self-consistent phonons (a learned potential corrected by r2SCAN+rVV10, on DFT's structure as the potential relaxed it when warm) predicts that KYTe2 (space group R-3m) (temperature: 300) has a lowest static phonon frequency in the supercell at 300 K (SCPH, r2SCAN-corrected potential) of 31 1/cm, a SCPH static frequency of the lowest cell-doubling phonon at 300 K with an r2SCAN-corrected MLIP of 31 1/cm, a static frequency of the lowest-lying zone-centre optic mode at 300 K by SCPH with an interatomic potential corrected to the r2SCAN level of 91 1/cm, a σ^A (300 K, SCPH, r²SCAN+rVV10-corrected ML potential) of 0.22, a SCPH atomic volume at 300 K using an r2SCAN-corrected potential of 35.50 Å3/atom and a SCPH phonon free energy at 300 K using a machine-learned potential corrected to r2SCAN of -54.3 meV/atom.
self-consistent phonons (a learned potential corrected by r2SCAN, on DFT's structure as the potential relaxed it when warm) gives AgLiBr2 (space group P4/mmm, #123) (temperature: 300) a lowest static phonon frequency in the supercell at 300 K (SCPH, r2SCAN-corrected potential) of 25 1/cm, a SCPH static frequency of the lowest cell-doubling phonon at 300 K with an r2SCAN-corrected MLIP of 27 1/cm, a static frequency of the lowest-lying zone-centre optic mode at 300 K by SCPH with an interatomic potential corrected to the r2SCAN level of 42 1/cm, a lowest optical ω_static(Γ), if polar (SCPH, 300 K, r2SCAN-corrected MLP) of 42 1/cm, a lattice anharmonicity σ from SCPH at 300 K, structure optimised using a machine-learned force field corrected to the r²SCAN meta-GGA of 0.53 and a SCPH phonon free energy at 300 K using a machine-learned potential corrected to r2SCAN of -65.0 meV/atom.
self-consistent phonons (a learned potential corrected by r2SCAN, on DFT's structure as the potential relaxed it when warm) gives CuTaBa3As4 (space group P2_1/m, #11) (temperature: 300) a lowest static phonon frequency in the supercell at 300 K (SCPH, r2SCAN-corrected potential) of 22 1/cm, a SCPH static frequency of the lowest cell-doubling phonon at 300 K with an r2SCAN-corrected MLIP of 22 1/cm, a static frequency of the lowest-lying zone-centre optic mode at 300 K by SCPH with an interatomic potential corrected to the r2SCAN level of 36 1/cm, a σ^A (300 K, SCPH, r²SCAN-corrected ML potential) of 0.21, a SCPH atomic volume at 300 K using an r2SCAN-corrected potential of 31.19 Å3/atom and a SCPH phonon free energy at 300 K using a machine-learned potential corrected to r2SCAN of -53.2 meV/atom.
self-consistent phonons (a learned potential corrected by r2SCAN, on DFT's structure as the potential relaxed it when warm) gives ScCuS2 (space group P3m1, #156) (temperature: 300) a lowest static phonon frequency in the supercell at 300 K (SCPH, r2SCAN-corrected potential) of 47 1/cm, a SCPH static frequency of the lowest cell-doubling phonon at 300 K with an r2SCAN-corrected MLIP of 47 1/cm, a static frequency of the lowest-lying zone-centre optic mode at 300 K by SCPH with an interatomic potential corrected to the r2SCAN level of 90 1/cm, a lowest optical ω_static(Γ), if polar (SCPH, 300 K, r2SCAN-corrected MLP) of 90 1/cm, a σ^A (300 K, SCPH, r²SCAN-corrected ML potential) of 0.30 and a SCPH atomic volume at 300 K using an r2SCAN-corrected potential of 18.36 Å3/atom. Measurements on it find a volume of 18.40 Å³/atom (diffraction).
self-consistent phonons (a learned potential corrected by r2SCAN+rVV10, on DFT's structure as the potential relaxed it when warm) gives KIrTe2 (space group P-3m1) (temperature: 300) a lowest static phonon frequency in the supercell at 300 K (SCPH, r2SCAN-corrected potential) of 27 1/cm, a SCPH static frequency of the lowest cell-doubling phonon at 300 K with an r2SCAN-corrected MLIP of 27 1/cm, a static frequency of the lowest-lying zone-centre optic mode at 300 K by SCPH with an interatomic potential corrected to the r2SCAN level of 95 1/cm, a lowest optical ω_static(Γ), if polar (SCPH, 300 K, r2SCAN-corrected MLP) of 95 1/cm, a σ^A (300 K, SCPH, r²SCAN+rVV10-corrected ML potential) of 0.18 and a SCPH atomic volume at 300 K using an r2SCAN-corrected potential of 28.05 Å3/atom.
self-consistent phonons (a learned potential corrected by r2SCAN, on DFT's structure as the potential relaxed it when warm) predicts that SnAl2ZnAs4 (space group I-4, #82) (temperature: 300) has a lowest static phonon frequency in the supercell at 300 K (SCPH, r2SCAN-corrected potential) of 43 1/cm, a SCPH static frequency of the lowest cell-doubling phonon at 300 K with an r2SCAN-corrected MLIP of 57 1/cm, a static frequency of the lowest-lying zone-centre optic mode at 300 K by SCPH with an interatomic potential corrected to the r2SCAN level of 77 1/cm, a lowest optical ω_static(Γ), if polar (SCPH, 300 K, r2SCAN-corrected MLP) of 77 1/cm, a σ^A (300 K, SCPH, r²SCAN-corrected ML potential) of 0.18 and a SCPH atomic volume at 300 K using an r2SCAN-corrected potential of 24.18 Å3/atom.